{"formula": "NaNpO(PO4)", "sg": "C2/c", "xc": "DFT-r2SCAN", "V/N [Å^3/atom]": 14.4}
{"formula": "AgO3Te", "sg": "P21/c", "xc": "DFT-r2SCAN", "V/N [Å^3/atom]": 15.1}
{"formula": "AgH2PSe2", "sg": "C2/m", "xc": "r2SCAN+rVV10", "V/N [Å^3/atom]": 18.6}
{"formula": "Cl6CoNaSc", "sg": "P-31c", "xc": "r2SCAN+U", "V/N [Å^3/atom]": 23.9}
{"formula": "C6H12O6", "sg": "P21", "xc": "r2SCAN+rVV10", "V/N [Å^3/atom]": 7.4, "lab value": "volume = 7.78 Å³/atom (293 K, diffraction)"}
{"formula": "CrK4O5", "sg": "I4", "xc": "DFT-r2SCAN", "V/N [Å^3/atom]": 16.7}
{"formula": "Ni3Pt2", "sg": "P21/m", "xc": "DFT-r2SCAN", "V/N [Å^3/atom]": 12.9}
{"formula": "Ac3O8PuRb3", "sg": "R-3m", "xc": "DFT-r2SCAN", "V/N [Å^3/atom]": 21.9}
{"formula": "CaSe3Sr2", "sg": "P-3m1", "xc": "r2SCAN+rVV10", "V/N [Å^3/atom]": 28.8}
{"formula": "Au12La2Si7", "sg": "P-3", "xc": "DFT-r2SCAN", "V/N [Å^3/atom]": 18.5}
{"formula": "CoCu2Sc3", "sg": "Cmmm", "xc": "DFT-r2SCAN", "V/N [Å^3/atom]": 16.5}
{"formula": "CsK2AsS4", "sg": "I-42m", "xc": "r2SCAN+rVV10", "V/N [Å^3/atom]": 32.7}